Computed values

[LDA] scheelite-type KTcO4 in I41/a, (001) surface, 9.4 Å film: ionization energy = 7.71 eV
[HISS] Cs2AgCl7 in I4/mmm, (010) surface, 3.8 Å film: ionization energy = 7.82 eV
[HSEsol] rutile SnO2 in P42/mnm, (101) surface, 5.3 Å film: ionization energy = 8.45 eV [experiment: SnO2 (rutile, P42/mnm): ionisation energy = 8.5 eV]
[optB86b-vdW] Sn₂Se₃ (001) surface in Pnma, 21.4 Å film: ionization energy = 5.25 eV
[HISS] ZrNH (110) surface in F4̄3m, 5.3 Å film: ionization energy = 5.41 eV
[PBEsol+D3(BJ)] Al₄InP₂As₃ (100) surface in Imm2, 6.0 Å film: ionization energy = 5.03 eV
[LDA] ZrI2, Br substituting for I (site 1 of 2) in a sheet, 1 in 24: ionization energy = 4.36 eV
[HLE16] chloromagnesite (MgCl₂), nanosheet, 1 layer: ionization energy = 10.20 eV